## Tb₄N₂Se₃ (C2/m)
DFT-r2SCAN results
remark: without LO-TO splitting
highest optical phonon frequency at Γ: 653 1/cm

## Nb₂Gd₄Na₂K₂O₁₃ (C2/c)
DFT-r2SCAN results
remark: without LO-TO splitting
highest optical phonon frequency at Γ: 812 1/cm

## potassium bismuth oxide (K₃BiO₄) (P1̄)
DFT-r2SCAN results
remark: without LO-TO splitting
highest optical phonon frequency at Γ: 622 1/cm

## NaCl-type MnTe
r2SCAN+rVV10 results
remark: without LO-TO splitting
highest optical phonon frequency at Γ: 122 1/cm
observed: MnTe (F-43m): highest zone-centre phonon 190 cm⁻¹ (film, 17 K, Raman scattering)

## strontium copper nitride (SrCuN) (Pnma)
DFT-r2SCAN results
remark: without LO-TO splitting
highest optical phonon frequency at Γ: 768 1/cm

## Ag₅AsO₄Se (P4/nmm)
DFT-r2SCAN results
remark: without LO-TO splitting
highest optical phonon frequency at Γ: 801 1/cm

## Nb2NiSe2S4 (C2/m)
r2SCAN+rVV10 results
remark: has imaginary modes; without LO-TO splitting
highest optical phonon frequency at Γ: 401 1/cm

## β-GaS
r2SCAN+rVV10 results
remark: without LO-TO splitting
highest optical phonon frequency at Γ: 366 1/cm
observed: highest zone-centre phonon 359.9 cm⁻¹ (β, 298 K, A1g mode, Raman)

## lanthanum indium sulfide (La₃InS₆) (P2₁2₁2)
DFT-r2SCAN results
remark: without LO-TO splitting
highest optical phonon frequency at Γ: 368 1/cm

## IrCuAsO₆ (P3̄1c)
DFT-r2SCAN results
remark: has imaginary modes; without LO-TO splitting
highest optical phonon frequency at Γ: 668 1/cm

## NaMnF4 (P21/c)
r2SCAN+U results
remark: without LO-TO splitting
highest optical phonon frequency at Γ: 617 1/cm

## intermetallic Fe₇Pt (Im3̄m)
DFT-r2SCAN results
remark: without LO-TO splitting
highest optical phonon frequency at Γ: 307 1/cm

## In2CrS4 (Imma)
DFT-r2SCAN results
remark: without LO-TO splitting
highest optical phonon frequency at Γ: 341 1/cm

## calcium lanthanum hafnium oxide (CaLa₂HfO₆) (P2₁/c)
DFT-r2SCAN results
remark: without LO-TO splitting
highest optical phonon frequency at Γ: 671 1/cm

## LiGdCr2O8 (I-4m2)
DFT-r2SCAN results
remark: has imaginary modes; without LO-TO splitting
highest optical phonon frequency at Γ: 968 1/cm

## double perovskite PtCoLa₂O₆
r2SCAN+U results
remark: without LO-TO splitting
highest optical phonon frequency at Γ: 616 1/cm